## monoclinic W3MoTe8 (Pm, No. 6)
PBEsol results
mean density of states in a window of roughly ±0.4 eV centred on EF: 0.315 states/eV per atom

## 1T-HfSe2 (P-3m1)
PBE+D3(BJ) results
Hill shear modulus: 27.17 GPa
aggregate Young's modulus Y (VRH): 65.41 GPa
elastic stiffness constant C11: 120.4 GPa
elastic stiffness constant C12: 23.57 GPa
elastic stiffness constant C13: 8.94 GPa

## orthorhombic CsMnPtF5 (Imma, No. 74)
PBE+U results
average volume per atom: 18 Å³/atom

## tetragonal ThSb2 (thorium diantimonide) (P4/nmm, No. 129), +0.75% equibiaxial strain in (110)
PBEsol results
average volume per atom: 29 Å³/atom
experiment: unstrained ThSb2 (P4/nmm): volume 28.97 Å³/atom (diffraction)

## hexagonal La5AgPb3 (P63/mcm, No. 193), +2.4% equibiaxial strain in (10-10)
PBE results
remark: doubtful
mean density of states in a window of roughly ±0.4 eV centred on EF: 1.011 states/eV per atom

## B2 HfPt
PBE results
calculated energy band gap: 0.0 eV

## TiSnSi2O8 (C2)
MACE-MPA-0+D3(BJ) (machine-learned potential) results
B0: 19 GPa

## orthorhombic FeCoNi2 (Pmm2, No. 25), [001] axis strained uniaxially by -0.5%
PBE results
net magnetization: 1.4 μ_B/atom